Simulation summary

* cubic As1 Br12 Ga4 Rb3 (#197): r²SCAN+rVV10 V/N 32.0 Å³ per atom
* AgBiS2 (R-3m): r2SCAN meta-GGA V/N 22.2 Å³ per atom [measured: AgBiS2 (P-3m1): volume 22.79 Å³/atom (diffraction)]
* rhombohedral sodium trichloride (#166): r²SCAN+rVV10 V/N 27.7 Å³ per atom
* double perovskite Ba2YBiO6 (Fm-3m): HSE06 hybrid DFT V/N 15.8 Å³ per atom [measured: volume 15.73 Å³/atom (diffraction)]
* Cs4HgP2 (R-3m): r²SCAN+rVV10 V/N 43.7 Å³ per atom
* TaSbO4 (C2/c): HSE06 hybrid DFT V/N 13.2 Å³ per atom [measured: TaSbO4 (Pnna): volume 13.37 Å³/atom (diffraction)]
* BaCaSe (P4/nmm): r2SCAN meta-GGA V/N 39.9 Å³ per atom
* SrCaSn (P4/nmm): r²SCAN+rVV10 V/N 35.6 Å³ per atom [measured: SrCaSn (Pnma): volume 35.12 Å³/atom (diffraction)]
* tetragonal Ca2 Cu1 Li1 Sb4 (#119): r²SCAN+rVV10 V/N 24.1 Å³ per atom
* tetragonal As2 Cd1 Mg2 (#122): r²SCAN+rVV10 V/N 24.4 Å³ per atom
* rhombohedral Ge11 Si3 (#146): r²SCAN+rVV10 V/N 22.0 Å³ per atom
* AgNbS2 (P63/mmc): r²SCAN+rVV10 V/N 18.9 Å³ per atom
* trigonal Br1 Ca1 Cd1 Sb1 (#164): HSE06+D3 V/N 29.0 Å³ per atom
* tetragonal Cs1 In1 S6 Si2 (#140): r²SCAN+rVV10 V/N 30.2 Å³ per atom
* trigonal I6 Pb2 Sr1 (#150): r²SCAN+rVV10 V/N 38.3 Å³ per atom
* orthorhombic digallium tritelluride (#44): r²SCAN+rVV10 V/N 31.5 Å³ per atom
* sphalerite-type cadmium telluride: vdW-DF3-opt2 V/N 35.0 Å³ per atom [measured: volume 34.01 Å³/atom (diffraction)]
* monoclinic S6 Ta1 W2 (#8): optB88-vdW V/N 18.7 Å³ per atom
* cubic Ga1 Ge1 Pd1 (#216): r2SCAN meta-GGA V/N 17.6 Å³ per atom
* orthorhombic Li1 N4 V3 (#65): r2SCAN meta-GGA V/N 8.5 Å³ per atom
* La3Ga5ZrO14 (P321): r2SCAN meta-GGA V/N 13.4 Å³ per atom
* monoclinic Hg1 In2 Sn2 (#11): r²SCAN+rVV10 V/N 26.3 Å³ per atom
* tetragonal ordered HgSe0.5S0.5 (#115): r²SCAN+rVV10 V/N 27.3 Å³ per atom
* monoclinic Br2 Se6 (#5): r2SCAN meta-GGA V/N 33.5 Å³ per atom
* orthorhombic dipotassium ditelluride (#63): r²SCAN+rVV10 V/N 41.3 Å³ per atom [measured: KTe (P63/mmc): volume 42.70 Å³/atom (diffraction)]
* orthorhombic K2 Pd3 Se4 (#70): r2SCAN meta-GGA V/N 25.8 Å³ per atom
* cubic Mo1 Ru1 Ti2 (#225): r2SCAN meta-GGA V/N 15.0 Å³ per atom
* Cs2SnBiAs (Ima2): r2SCAN meta-GGA V/N 45.9 Å³ per atom
* tetragonal Be2 Pd2 Sr1 (#139): GGA-PBEsol V/N 16.8 Å³ per atom
* monoclinic Br3 Cl2 La1 O4 (#10): r²SCAN+rVV10 V/N 23.8 Å³ per atom
* tetragonal Mg3 Tl1 (#139): r2SCAN meta-GGA V/N 22.7 Å³ per atom
* monoclinic Nd2 O2 S3 Ti1 (#12): r2SCAN meta-GGA V/N 19.8 Å³ per atom